Computed values

Hg27S26Cl (F-43m, #216), (3 1 1)-oriented surface by DFT (r2SCAN) → E_surf 0.33 J m-2
CeAuSb2 (P4/nmm, #129) by r2SCAN+rVV10 (remark: the magnetic order is undecided) → magnetization M 0.20 μB per atom; vs measured: saturation moment per atom 0.41 μB (single crystal, in a saturating field, along c, saturation magnetization near 7 T along the easy c axis)
Ru3Al2Ge (Cmmm, #65), (1 3 1)-oriented surface by DFT (r2SCAN) → E_surf 2.18 J m-2
Ca8La8Fe8Sn7SiO48 (P1, #1) by r2SCAN+U → incompressibility 171 GPa
Er2NpO6 (P42/mnm) by r2SCAN+U → enthalpy of formation -3.59 eV/atom
Hf2N (dihafnium nitride) (P-3m1, #164) by DFT (r2SCAN) → incompressibility 189 GPa
Ta2Nb5Co6 (R-3m, #166), Hf at infinite dilution by DFT (r2SCAN) → Hf solution energy E_sol -0.23 eV, solution enthalpy ΔH_sol of Hf at the solid solubility limit 0.37 eV, change in crystal volume on incorporating a single hafnium impurity 2.2 Å3
SmCuP2 (I4/mmm, #139) by DFT (r2SCAN) → enthalpy of formation -0.98 eV/atom
PbZrO3 (Pbam) by hybrid DFT (HSE06) → calculated minimum direct band gap 3.86 eV, calculated fundamental gap including spin–orbit effects 3.57 eV
CrTiN2 (R-3m) by r2SCAN+rVV10 → magnetization M 0.51 μB per atom
Hf3Re2Ag (P4/mmm) by DFT (r2SCAN) → crystal density 15.34 g/cm^3, decomposition energy ΔE_d (compound minus competing phases) -12 meV per atom, cohesive energy of the solid 6.47 eV/atom, DOS(E_F) 0.63 per eV per atom
CsBaFe4As4 (Cmmm, #65), (0 1 0)-oriented surface by RPBE → RPBE-calculated hydrogen adsorption energy ΔE_H* -0.07 eV, DFT-RPBE OH adsorption energy -1.40 eV, difference in adsorption energy (H minus OH) calculated with the RPBE functional 1.32 eV
Mn7GeN2 (P4/mmm) by DFT (r2SCAN) → enthalpy of formation -0.34 eV/atom
Zn5TeSe4 (I-4, #82), (1 3 0)-oriented surface by DFT (r2SCAN) → E_surf 0.53 J m-2
KTi2As2O (P4/mmm), no spin by DFT (r2SCAN) → crystal density 4.15 g/cm^3, cohesive energy of the solid 4.67 eV/atom, DOS(E_F) 0.735 per eV per atom
bct elemental tin (I4/mmm, #139), (0 0 1)-oriented surface by DFT (r2SCAN) → E_surf 0.10 J m-2; vs measured: Sn (I41/amd): mean surface energy 0.673 J/m² (at melting point, in vacuum, zero creep)
BaLaMgRuO6 (I-4), (121) surface by DFT (r2SCAN) → E_surf 1.31 J m-2
CaSc2O4 (calcium scandium oxide) (Pnma, #62) by r2SCAN+rVV10 → V/N 11.6 Å3/atom; vs measured: volume 12.20 Å³/atom (diffraction)
Ni14ZnSi (I4/mmm, #139), (1 1 2)-oriented surface by DFT (r2SCAN) → E_surf 2.31 J m-2
Ga4SnSb2Te (I-42m, #121) by QSGW → calculated bandgap energy 0.93 eV
GdAl4 (Imma, #74) by DFT (r2SCAN) → mean formation energy of a set of vacancies 1.12 eV
wurtzite-stannite Cu2CdSiSe4 by DD-r2SCANH with spin-orbit coupling → calculated bandgap energy 1.62 eV
N2S3O (Cc), (22-1) surface by r2SCAN+rVV10 → E_surf 0.15 J m-2
Ag16Sn7ReTe8S16 (Fmm2) by r2SCAN+rVV10 → calculated bandgap energy 0.24 eV
Rb2Zn3S4 (Ibam) by hybrid DFT (HSE06) → calculated minimum direct band gap 3.92 eV, calculated fundamental gap including spin–orbit effects 3.90 eV
Zr5AlSb3 (P63/mcm, #193) by DFT (r2SCAN) → incompressibility 118 GPa
Cu2InAlSe3S (P1, #1) by hybrid DFT (HSE06) → V/N 22.5 Å3/atom
double perovskite tricalcium tungstate by DFT (r2SCAN) → crystal density 5.18 g/cm^3, decomposition energy ΔE_d (compound minus competing phases) 8 meV per atom, cohesive energy of the solid 6.19 eV/atom
Mg2Ga2Se3S2 (P-3m1, #164) by r2SCAN+rVV10 → modulus of rigidity (G) 24 GPa, modulus of elasticity in tension 61 GPa
Li2HfN2 (P-3m1, #164), neutral point defect V_N by r2SCAN with the RPA's correction → RPA-corrected nitrogen vacancy formation energy 4.77 eV
Hf3Tc2Au (P4/mmm, #123) by DFT (r2SCAN) → incompressibility 178 GPa
PdGeS (Pca21, #29), (1 0 0)-oriented surface, slab: large by RPBE → RPBE-calculated oxygen adsorption energy ΔE_O* 1.239 eV